Task: estimate the DFT-r2SCAN result for Hg3S2Te (space group #9) (Cc ordering).
Answer: energy relative to the Imm2 ordering -2.156 meV atom⁻¹

Q: What does DFT-PBEsol give for Co3Ru (space group #123) (same cell size and shape as MnCo3)?
A: The mean distance to the closest neighbouring atom is 2.402 Å.

Q: What does EAM (force field) give for Al2AgCo (space group #225)?
A: The second-order elastic constant C11 is 25.35 GPa, the second-order elastic constant C12 is 79.58 GPa and the second-order elastic constant C44 is 27.17 GPa.

Task: estimate the DFT-r2SCAN result for ordered ZnSiSb0.5P0.5As (space group #5).
Answer: Zn-site bond length averaged over the 4 nearest neighbours 2.476 Å

Q: What does DFT-PBEsol give for IrCo3Nb2 (space group #166)?
A: The electronic DOS in a window of about ±0.2 eV centered on the Fermi energy is 1.540 states/eV per atom.

Q: What does B1WC give for InScY2Na4S8 (space group #12) (same cell size and shape as Na4Y2ScInSe8)?
A: The theoretical direct gap E_g,dir is 1.993 eV.

Task: estimate the DFT (LDA) result for ordered TiPdCuGa0.5Al0.25In0.25 (space group #121) (remark: doubtful: it includes the strain energy of another functional's geometry).
Answer: E_form -0.50 eV atom⁻¹

Experiment gives CoNb2O6 (Pbcn) a volume of 11.32 Å³/atom (diffraction).
Q: What does DFT-HSE06 give for CoNb2O6 (space group P42/mnm)?
A: The volume is 11.4 Å3/atom.

Task: estimate the DFT-PBEsol result for AlZn4Au5 (space group #123).
Answer: electronic DOS in a window of about ±0.2 eV centered on the Fermi energy 0.231 states/eV per atom

Task: estimate the DFT-PBEsol result for ZnMg2GeO4 (space group #12).
Answer: E_form -1.88 eV atom⁻¹

Q: What does DFT-HSE06 give for CoPd6 (space group #12)?
A: The volume is 14.8 Å3/atom.

Task: estimate the DFT-PBEsol result for CdPb3Se2Te2 (space group #166) ((11-20) in-plane biaxial strain of +0.75%).
Answer: harmonic mean of the directional hole effective masses 0.409 mₑ, energy relative to the unstrained structure 0.663 meV atom⁻¹ and half-trace of the in-plane stress tensor (compression negative) 0.522 GPa

Task: estimate the DFT-r2SCAN result for TiMn2ZnO6 (space group #146) ((0001) in-plane biaxial strain of +0.75%) (remark: doubtful).
Answer: average electron effective mass 2.28 mₑ

Task: estimate the BEEF-vdW result for Pt6CrV (space group #123).
Answer: net magnetic moment μ 0.49 μ_B/atom

Task: estimate the rMGGAC result for Fe2VCSn (space group #123) (remark: not the ground state).
Answer: theoretical VBM–CBM gap 0.00 eV

Task: estimate the PBEsol+SOC result for RhCdTe (space group #216).
Answer: electronic DOS in a window of about ±0.2 eV centered on the Fermi energy 0.545 states/eV per atom